SnP (I4mm): calculated and measured properties

Lattice constant c: lab: 5.963 Å | calculated: GGA-PBEsol 5.921 Å; GGA-PBE 6.077 Å; r²SCAN 6.079 Å
Lattice constant a: lab: 3.831 Å | calculated: GGA-PBE 3.868 Å; GGA-PBEsol 3.82 Å; r²SCAN 3.835 Å
Density: lab: 5.68 g/cm³ (GeP type, tetragonal, high-pressure phase quenched to ambient, powder X-ray diffraction) | calculated: r2SCAN+rVV10 5.63 g/cm³; GGA-PBE 5.468 g/cm³; r²SCAN 5.55 g/cm³; GGA-PBEsol 5.74 g/cm³